Calculated properties

formula & symmetry & expt. & functional & lattice constant a [Å] & lattice constant c [Å] \\
\hline
tetragonal Fe₂B & #140 & a = 5.11 Å & vdW-DF-cx & 5.008 & 4.184 \\